* ZrPd2Au (space group I4/mmm): r2SCAN (remark: without LO-TO splitting) highest Γ-point phonon frequency 177 cm-1
* wurtzite InAs, +2% [11-20] uniaxial strain, lateral dimensions fixed: LDA (remark: without LO-TO splitting) highest Γ-point phonon frequency 214 cm-1; vs experiment: InAs (P63mc): highest zone-centre phonon = 217.2 cm⁻¹ (nanostructure, 78 K, Raman scattering)
* MgAs2O6 (space group P-31m), -1.6% uniaxial deformation along [11-20]: PBEsol (remark: without LO-TO splitting) highest Γ-point phonon frequency 734 cm-1
* TiSe2 (space group Pnma): PBEsol (remark: without LO-TO splitting) highest Γ-point phonon frequency 291 cm-1
* Ba2SrCu3O6 (space group C2/m), under biaxial strain of +2.4% in the (100) plane, other dimensions fixed: r2SCAN (remark: without LO-TO splitting) highest Γ-point phonon frequency 395 cm-1
* HfMoN2 (space group Pmmn): PET-OMat-S (machine-learned potential) (remark: without LO-TO splitting) highest Γ-point phonon frequency 581 cm-1
* MoTi8 (space group I4/mmm): PET-OMat-S (machine-learned potential) (remark: without LO-TO splitting) highest Γ-point phonon frequency 236 cm-1
* CoAl3 (space group P4/mmm): AM05 (remark: without LO-TO splitting) highest Γ-point phonon frequency 325 cm-1
* MoWSe2Te2 (space group P-6m2): r2SCAN+rVV10 (remark: without LO-TO splitting) highest Γ-point phonon frequency 297 cm-1
* Ir7Sn (space group Fm-3m): PET-MAD-S 1.6 (machine-learned potential) (remark: without LO-TO splitting) highest Γ-point phonon frequency 223 cm-1
* 2H-WSe2 (space group P63/mmc), +3.6% shear strain between [11-20] and [1-100]: optB88-vdW (remark: without LO-TO splitting) highest Γ-point phonon frequency 296 cm-1; vs experiment: unstrained WSe2 (P63/mmc): highest zone-centre phonon = 310 cm⁻¹ (resonant Raman scattering)
* MnPd2 (space group Immm): MACE-MPA-0 (machine-learned potential) (remark: not the ground state; without LO-TO splitting) highest Γ-point phonon frequency 186 cm-1
* LaSeO3F (space group P-1): PBEsol (remark: without LO-TO splitting) highest Γ-point phonon frequency 820 cm-1
* CuGeBi (space group F-43m): LDA (remark: without LO-TO splitting) highest Γ-point phonon frequency 130 cm-1
* Mn6N (space group P-31m), +1.6% biaxial strain in the (0001) plane, other dimensions held: HSE06 (remark: without LO-TO splitting) highest Γ-point phonon frequency 624 cm-1
* NbO2F (space group Cc): PET-OMat-S+D3(BJ) (machine-learned potential) (remark: without LO-TO splitting) highest Γ-point phonon frequency 961 cm-1
* CsAcSe2 (space group P63/mmc), same cell size and shape as CsAcS2: PBEsol (remark: without LO-TO splitting) highest Γ-point phonon frequency 180 cm-1
* SnZrSi2O7 (space group C2): PBEsol (remark: without LO-TO splitting) highest Γ-point phonon frequency 996 cm-1
* Y3NbO7 (space group Cmcm): r2SCAN+D3(BJ)-ATM (remark: without LO-TO splitting) highest Γ-point phonon frequency 908 cm-1
* Ba2Y2O5 (space group C2/m): BEEF-vdW (remark: without LO-TO splitting) highest Γ-point phonon frequency 490 cm-1
* KNbO2 (space group R3m): PBEsol (remark: without LO-TO splitting) highest Γ-point phonon frequency 624 cm-1
* AlBN2 (space group Pmn21), -1.5% biaxial strain parallel to (001): PBEsol (remark: without LO-TO splitting) highest Γ-point phonon frequency 1034 cm-1
* Sr2AgHg (space group Amm2): HSE06 (remark: without LO-TO splitting) highest Γ-point phonon frequency 112 cm-1
* Cs2SrMg2S4 (space group C2/m), +0.8% biaxial strain parallel to (001): HSE06 (remark: without LO-TO splitting) highest Γ-point phonon frequency 386 cm-1